Calculated properties

Q: What does MACE-MPA-0 (machine-learned potential) give for AlTaTi2C2 (P3m1)?
A: The mean atomic volume is 13 Å^3/atom.

Q: What does r2SCAN meta-GGA give for 2H-indium monoarsenide (+1% [11-20] uniaxial strain)?
A: The mean atomic volume is 29 Å^3/atom.
Experimentally, unstrained InAs (F-43m) has a volume of 27.79 Å³/atom (diffraction).

Task: estimate the r2SCAN meta-GGA result for MgZnTe2 (P-4m2) (+1.2% uniaxial strain along [001]).
Answer: mean atomic volume 31 Å^3/atom

Task: estimate the DFT-LDA result for InGa5As5Sb (P3m1).
Answer: mean atomic volume 24 Å^3/atom